Within PBEsol, ordered Cd0.8Hg0.2S [No. 160] is found to have an average volume per atom of 25 A^3/atom.

Within revPBE, FeGeSSe [No. 26] (remark: not the ground state; doubtful: it includes the strain energy of another functional's geometry) is found to have a formation enthalpy of 0.0 eV/atom.

Within CHGNet 0.3.0 (machine-learned potential), PbTi2SnO6 [R32] is found to have an average volume per atom of 12 A^3/atom.

Within SevenNet-0 (machine-learned potential), BaO6PbSn2 [No. 123] (-1.6% biaxial strain in the (001) plane) is found to have a strain energy of 6.942 meV atom⁻¹ and a mean in-plane stress σ∥ (positive = tensile) of -4.980 GPa.

Within MACE-MPA-0+D3(BJ) (machine-learned potential), Br4CuSc [No. 12] is found to have a formation enthalpy of -1.4 eV/atom.

In3Ga [Cmmm] (at 2 GPa) was studied in PET-OMat-S (machine-learned potential) (remark: doubtful: it relaxed to a cell whose proportions differ from the given one's by over 8%), where its average volume per atom equals 24 A^3/atom.

As4Ga8NP3 [No. 160] (+1.5% biaxial strain in the (0001) plane, other dimensions held) was studied in GFN1-xTB (tight binding), where its strain energy equals 4.615 meV atom⁻¹ and its mean in-plane stress σ∥ (positive = tensile) equals 2.147 GPa.

Within PBE, ordered Hf0.25Ti0.75N [No. 123] (-1% biaxial strain in the (001) plane) is found to have a lattice strain Δd/d0 of the (001) planes of 0.448 %.

ordered Sn0.8Ge0.2S0.6Te0.4 [No. 160] (-0.5% biaxial strain in the (0001) plane) was studied in PBE, where its lattice strain Δd/d0 of the (0001) planes equals 0.649 %.

LaIr3Si2 [P6/mmm] (at 7.5 GPa) was studied in r²SCAN, where its average volume per atom equals 16 A^3/atom.

Cd3SeTe2 [P-3m1] (at 3 GPa) was studied in PBE, where its average volume per atom equals 26 A^3/atom.

Within PET-OMat-S (machine-learned potential), CoPtSi2 [No. 6] is found to have an arithmetic mean of the Voigt and Reuss shear moduli of 83.39 GPa, an aggregate Young's modulus Y (VRH) of 217.2 GPa, a VRH Poisson's ratio of 0.302, a longitudinal wave velocity of the polycrystalline aggregate of 5.556 km s⁻¹, an isotropic aggregate VS of 2.959 km s⁻¹ and a θD^el of 413.1 K.

ordered Cd0.5Zn0.5WO4 [No. 3] (+3% biaxial strain in the (010) plane, other dimensions held) was studied in PBE, where its computed minimum vertical band gap equals 3.041 eV.

Within r²SCAN, CGe3 [No. 115] is found to have a C33 of 199.7 GPa, a C44 of 93.38 GPa, a Vickers hardness predicted by an empirical model of 11.45 GPa, a longitudinal wave velocity of the polycrystalline aggregate of 6.046 km s⁻¹, an isotropic aggregate VS of 3.670 km s⁻¹ and a θD^el of 470.0 K.

Within r²SCAN, δ3-molybdenum mononitride (-0.75% biaxial strain in the (0001) plane) is found to have an average volume per atom of 10 A^3/atom. Experimentally, unstrained MoN (P63mc) has a volume of 10.01 Å³/atom (diffraction).

Within LDA, Al4PtZn [No. 97] (-0.8% uniaxial strain along [001]) is found to have a lattice constant a of 6.139 Å, a c lattice constant of 4.927 Å, a crystal density of 6.588 g/cm³, an average nearest-neighbor distance of 2.578 Å, a smallest first-neighbour distance of zinc of 2.464 Å and a longest Zn bond length in the first coordination shell of 2.635 Å.

Within PBE, YNbO4 [P21/c] (-2.4% uniaxial strain along [001]) (remark: doubtful: the differences between the cells may be largely numerical noise or rounding) is found to have a hole eff. mass (directional harmonic avg.) of 5.234 m₀.

GeNi3OS4 [No. 187] was studied in CHGNet 0.3.0 (machine-learned potential), where its average volume per atom equals 15 A^3/atom.

Within PBEsol, In2GaAlN4 [I-4] (+1.5% shear strain between [100] and [001]) is found to have an average nearest-neighbor distance of 1.969 Å, a smallest first-neighbour distance of nitrogen of 1.895 Å and a longest N bond length in the first coordination shell of 2.161 Å.

CsKTeCl6 [F-43m] (+1% uniaxial strain along [110]) was studied in PBE, where its strain energy equals -0.030 meV atom⁻¹ and its uniaxial stress (tension positive) equals 0.120 GPa.

Within GFN1-xTB (tight binding), TiO2 (titanium(IV) oxide) [No. 154] is found to have an isotropic aggregate VS of 2.127 km s⁻¹ and a θD^el of 278.9 K. Experiment gives TiO2 (phase not stated) a Debye temperature of 760 K (limit as T approaches 0 K). Experiment gives TiO2 (rutile, P42/mnm) a transverse speed of sound of 5.137 km/s (single crystal, 298 K, Hill average from single-crystal constants, ultrasonic pulse).

Within PBEsol, Heusler Co2FeIn (at 9 GPa) is found to have a lattice constant a of 5.798 Å, a crystal density of 9.835 g/cm³, an average nearest-neighbor distance of 2.510 Å, a smallest first-neighbour distance of indium of 2.510 Å, a longest In bond length in the first coordination shell of 2.510 Å and a volumetric strain of -4.273 %. When Co2FeIn (Fm-3m) at ambient pressure is measured, a = 5.716 Å (diffraction).

AgV3Zn8 [No. 123] was studied in MACE-MPA-0 (machine-learned potential), where its C44 equals 84.05 GPa.

ordered SnS1.5Se0.5 [No. 156] was studied in HSE06@PBE, where its computed band-gap energy equals 1.2 eV.